Task: estimate the r²SCAN result for the neutral point defect V_Ni in NiPdSi2 (nickel palladium silicide) in P21/m, monoclinic.
Answer: change of the net moment by a vacancy 0.00 μB

Q: What does r²SCAN give for K2BiNbO6 (potassium bismuth niobium oxide) in Fm-3m, cubic?
A: The volume is 13.5 Å³ per atom.

Task: estimate the r²SCAN result for TiIrP (titanium iridium phosphide) in F-43m, cubic.
Answer: formation energy -1.06 eV per atom

Q: What does r²SCAN give for ZrTe in P4/nmm?
A: The density is 6.90 g/cm³, the cohesive energy is 4.98 eV/atom and the states at Fermi level is 0.375 per eV per atom.

Task: estimate the an optimally tuned hybrid with spin-orbit coupling result for Li3Y7Ge2S8 in P1, triclinic.
Answer: theoretical band gap 0.66 eV

Task: estimate the HSE result for the neutral point defect V_O in BGO (bismuth germanate).
Answer: change of the net moment by a vacancy 0.00 μB

Q: What does optB86b-vdW give for KNbTe2 (potassium niobium telluride) in P63/mmc, hexagonal?
A: The density is 5.79 g/cm³ and the energy above competing phases is 22 meV/atom.

Task: estimate the r²SCAN result for intermetallic Zr4Co7Sn4 in I-42m, tetragonal.
Answer: shear modulus 79 GPa and Young's modulus 201 GPa

Q: What does HSE give for Ge3As2Te6 in R3m, rhombohedral?
A: The theoretical least direct gap is 0.15 eV.

Task: estimate the the study of a defect (r2SCAN, against HSE06's band edges) result for the point defect Ni_i in Hf5Ge2Si3O20 in I-4, tetragonal.
Answer: defect's formation energy in mid-gap, under the growth that favours it 3.76 eV and mid-gap cost of interstitial Ni from its element 3.69 eV

Task: estimate the r²SCAN result for interstitial He in LaBiMnO6 in P-31c.
Answer: binding energy of one added He atom -0.61 eV, volume that one added He atom takes up -18.4 Å³ and change of the cell's net moment with one He atom added 0.00 μB

Task: estimate the r²SCAN result for Ni2AlB2 (nickel aluminum boride) in Cmmm, orthorhombic.
Answer: theoretical band gap 0.00 eV

Q: What does r²SCAN give for Na7EuBe8SiO4(AsO4)7 in I-4?
A: The shear modulus is 39 GPa and the Young's modulus is 99 GPa.

Task: estimate the r²SCAN result for TiMoN2 in Imm2.
Answer: shear modulus 240 GPa and Young's modulus 580 GPa

Q: What does r²SCAN give for the (041) surface of YReB4 in Pbam?
A: The surface energy is 2.31 J/m².

Q: What does r²SCAN give for intermetallic TaRh6In5 in P2/m, monoclinic?
A: The shear modulus is 68 GPa and the Young's modulus is 180 GPa.

Task: estimate the r²SCAN result for the (100) surface of B20 MnSi in P213 (remark: on (100), N next to Mn, H to Mn and Si).
Answer: energy of NH3's fragments side by side in r2SCAN 0.03 eV

Q: What does HSE give for NaAlSe2 (sodium aluminum selenide) in I4/mcm, tetragonal?
A: The theoretical least direct gap is 3.60 eV.

Q: What does r²SCAN give for Li8Th3ZrTe12 (lithium thorium zirconium telluride) in C2, monoclinic?
A: The formation energy is -1.26 eV per atom.

Task: estimate the r²SCAN result for the (11-20) surface of Ba7V4O17 (barium vanadium oxide) in R-3m, rhombohedral.
Answer: surface energy 0.50 J/m²

Q: What does r²SCAN give for Ca4PtO6 in R-3c?
A: The volume is 12.8 Å³ per atom.
When it is measured, the volume is 12.87 Å³/atom (296 K, diffraction).

Q: What does HSE give for SrCa2(OH)F5 in R-3m?
A: The theoretical band gap is 6.50 eV.

Q: What does r²SCAN give for the (211) surface of W4CoNiB4 (tungsten cobalt nickel boride) in Pmmm, orthorhombic (without spin polarization)?
A: The work function is 5.01 eV.

Q: What does HSE give for double perovskite Ba2MgWO6 in Fm-3m?
A: The magnetic moment is 0.00 μB per atom.

Q: What does r2SCAN+rVV10 give for K2Ba5Mg4Mn8As12 in I4/mmm, tetragonal?
A: The largest atomic moment is 3.97 μB, the magnetisation is 0.00 T and the lead of parallel spins over the best other order is -417 meV per magnetic atom.

Task: estimate the r2SCAN+rVV10 result for Zn4Be3H4Te5 in P-4, tetragonal.
Answer: magnetic moment 0.00 μB per atom

Q: What does r2SCAN+rVV10 give for CsBaTa3Ru8In2Sn5 in Pmm2, orthorhombic?
A: The volume is 22.8 Å³ per atom.

Q: What does PBEsol ΔSCF, scaled to measurement give for KGdSiO4 in Pnma, orthorhombic?
A: The estimated energy of Ce³⁺'s lowest 4f-5d absorption is 3.58 eV.

Q: What does r2SCAN+rVV10 give for Ag3GeTe4 in I-42m, tetragonal?
A: The volume is 30.5 Å³ per atom.

Q: What does r²SCAN give for Y3Si2 (yttrium silicide) in R-3, rhombohedral?
A: The formation energy is -0.75 eV per atom.

Task: estimate the an estimate of Ce³⁺'s light (r2SCAN+U ΔSCF and a learned potential's force constants) result for SrLa2Y2Al2SiO12 in I41/acd, tetragonal.
Answer: estimated Stokes shift of Ce³⁺ 0.37 eV and estimated width of each of Ce³⁺'s two emission bands at 300 K 262 meV

Task: estimate the r2SCAN+U result for AlWO4 in P21/c.
Answer: bulk modulus 249 GPa